Calculated properties

Ti3NiSi4 [Pm] (-1.5% biaxial strain in the (100) plane) was studied in DFT (PBEsol), where its atomic volume equals 13.5 A^3/atom.
TaBiSr2O6 [P4/mmm] was studied in DFT (PBE), where its E_f equals -2.28 eV atom⁻¹.
Within DFT (PBEsol), Au3Cu3Sn2 [Pm] is found to have a Fermi-level density of states of 0.289 states/eV per atom.
Within DFT (PBEsol), CaMg2As2 [P-3m1] is found to have an atomic volume of 22.9 A^3/atom. Experimentally, it has a volume of 23.26 Å³/atom (diffraction).
LiRh2Si2 [P4/mbm] was studied in MACE-MPA-0 (machine-learned potential), where its E_f equals -0.76 eV atom⁻¹.
Se [P3_121] (at 1.5 GPa) was studied in r2SCAN+rVV10+SOC (remark: without LO-TO splitting), where its highest-frequency Γ mode without LO–TO splitting equals 216 1/cm. In the lab, Se (trigonal selenium, P3121) at ambient pressure shows a highest zone-centre phonon of 237 cm⁻¹ (single crystal, A1, Raman).
LuY2Ni3Sb3 [P3m1] (-2% uniaxial strain along [11-20]) was studied in DFT (PBE), where its length of lattice vector a equals 4.470 angstrom, its c equals 11.03 angstrom, its crystal density equals 7.877 g cm⁻³, its mean nearest-neighbor separation equals 2.707 angstrom, its minimum distance from Sb to its nearest neighbors equals 2.692 angstrom and its longest Sb bond length in the first coordination shell equals 2.802 angstrom.
Within MACE-MPA-0 (machine-learned potential), ordered Sn0.0625Si0.25Ge0.6875 [Pm] is found to have an atomic volume of 23.3 A^3/atom.
Within vdW-DF-cx, HfSiO4 [Cmmm] is found to have an atomic volume of 10.2 A^3/atom. Experiment gives HfSiO4 (I41/amd) a volume of 10.73 Å³/atom (diffraction).
Within HSE06@PBE, ordered Ge0.5Sn0.5O [P4mm] is found to have a calculated electronic band gap of 1.40 eV.
GaAlSe2Te [R3m] was studied in vdW-DF-C09 (remark: doubtful: it includes the strain energy of another functional's geometry), where its E_f equals -0.54 eV atom⁻¹.
GaAl7CaBa [P2] (-1% biaxial strain in the (010) plane) was studied in DFT (PBE), where its longest Ca bond length in the first coordination shell equals 3.587 angstrom and its strain along the (010) plane normal equals 0.845 %.
InScO3 [R3c] was studied in DFT (PBEsol), where its bulk elastic modulus equals 175 GPa.
C40 CrSi2 [P6222] was studied in hybrid DFT (HSE06), where its calculated electronic band gap equals 1.31 eV. Experiment gives it a band gap of 0.35 eV (C40, single crystal).
ZrSnO3 [Pm-3m] was studied in PBE+U, where its calculated electronic band gap equals 1.78 eV.
Within DFT (PBE), ZnBa3P2O [P4/mmm] is found to have a calculated electronic band gap of 0.61 eV.